With r2SCAN meta-GGA, we obtain for tetragonal SrPtSn (P4/nmm, tetragonal) a volume of 27 Å³ per atom. In the lab, SrPtSn (Pnma) shows a volume of 23.97 Å³/atom (diffraction).

Calculations on orthorhombic InAlAsSb (P222₁, orthorhombic) with r2SCAN meta-GGA yield a volume of 29 Å³ per atom.

With r2SCAN meta-GGA, we obtain for tetragonal AuPt₂Zn (I4̄m2, tetragonal) (biaxially strained by -2% in the (001) plane) a volume of 15 Å³ per atom.

With SevenNet-l3i5 (machine-learned potential), we obtain for PdNiP (P-62m) a volume of 13 Å³ per atom.

With r2SCAN meta-GGA, we obtain for rhombohedral W₂Nb₅ (R3̄m, rhombohedral) a volume of 17 Å³ per atom.

Calculations on rhombohedral LiAgTa₂S₆ (R3, rhombohedral) with DFT-LDA yield a volume of 18 Å³ per atom.

Calculations on orthorhombic V₅Pd (Cmmm, orthorhombic) (pressurized to 4.5 GPa) with HSE06 hybrid DFT yield a volume of 13 Å³ per atom.

Calculations on trigonal Ga₂AlPAs₂ (P3m1, trigonal) (pressurized to 2 GPa) with HSE06 hybrid DFT yield a volume of 21 Å³ per atom.

Calculations on Cu2MgI4 (I-42m) with r2SCAN meta-GGA yield a volume of 33 Å³ per atom.

Calculations on monoclinic VSb₄ (C2/c, monoclinic) with PET-OMat-S (machine-learned potential) yield a volume of 27 Å³ per atom.

Calculations on Sr2Sn (Fm-3m) (at 2 GPa) with DFT (PBEsol) yield a volume of 39 Å³ per atom. Experiment gives Sr2Sn (Pnma) at ambient pressure a volume of 37.94 Å³/atom (diffraction).

Calculations on rhombohedral Ga₂ZnGeO₆ (R3, rhombohedral) with optB86b-vdW yield a volume of 10 Å³ per atom.

With r2SCAN meta-GGA, we obtain for MoW3O12 (Cm) a volume of 14 Å³ per atom.

With optB88-vdW, we obtain for Sr2YAgSe4 (P2/m) a volume of 27 Å³ per atom.

Calculations on rhombohedral BaVF₆ (R3̄m, rhombohedral) with revPBE0 yield a volume of 15 Å³ per atom.

With MACE-MPA-0 (machine-learned potential), we obtain for triclinic InPOS₃ (P1, triclinic) a volume of 24 Å³ per atom.

With DFT-LDA, we obtain for LaZn2P2 (I4/mmm) a volume of 18 Å³ per atom.

With DFT (PBEsol), we obtain for GaP (gallium phosphide) a volume of 20 Å³ per atom. Experiment gives it a volume of 20.24 Å³/atom (diffraction).

With DFT-LDA, we obtain for trigonal Ba₃Bi₂ (P3̄m1, trigonal) a volume of 43 Å³ per atom.

Calculations on orthorhombic NbWRuCu (Pmm2, orthorhombic) with BEEF-vdW yield a volume of 15 Å³ per atom.

With DFT-LDA, we obtain for trigonal Sn₂Bi₂STe₄ (P3̄m1, trigonal) a volume of 30 Å³ per atom.

Calculations on trigonal ZrMn₂O₆ (P3̄1m, trigonal) with r2SCAN meta-GGA (remark: not the ground state) yield a volume of 10 Å³ per atom.

Calculations on rhombohedral RbSr₂O₆At (R3̄, rhombohedral) with r²SCAN+D3(BJ)-ATM yield a volume of 18 Å³ per atom.

Calculations on rhombohedral InGa₄P₂As₃ (R3m, rhombohedral) (biaxially strained by +1.2% in the (0001) plane) with r²SCANh yield a volume of 23 Å³ per atom.

Calculations on tetragonal CuTiGe (I4/mmm, tetragonal) with PET-OMat-S (machine-learned potential) yield a volume of 15 Å³ per atom.

With SOGGA, we obtain for tetragonal AgGaGeS₄ (AGGS) (I4̄, tetragonal) a volume of 22 Å³ per atom.

With SevenNet-l3i5 (machine-learned potential), we obtain for orthorhombic LaYSc₂Sb₂ (Imma, orthorhombic) a volume of 27 Å³ per atom.

With r2SCAN meta-GGA, we obtain for hexagonal Cs₃AgTe (P6₃/m, hexagonal) a volume of 49 Å³ per atom.

Calculations on alpha-Zn2V2O7 (C2/c) (-1.5% uniaxial strain along [001]) with DFT (PBEsol) yield a volume of 13 Å³ per atom. In experiments on unstrained Zn2V2O7 (C2/m), the volume is 12.71 Å³/atom (diffraction).

With MACE-MPA-0 (machine-learned potential), we obtain for tetragonal FeIn (P4/mmm, tetragonal) a volume of 17 Å³ per atom.

With r2SCAN meta-GGA, we obtain for hexagonal Mo₃WN₄ (P6̄m2, hexagonal) (uniaxial strain ε = -1.6% along [112̄0]) a volume of 10 Å³ per atom.

Calculations on Ir2Ni (P-3m1) (+2% uniaxial strain along [11-20]) with MACE-MPA-0 (machine-learned potential) yield a volume of 14 Å³ per atom.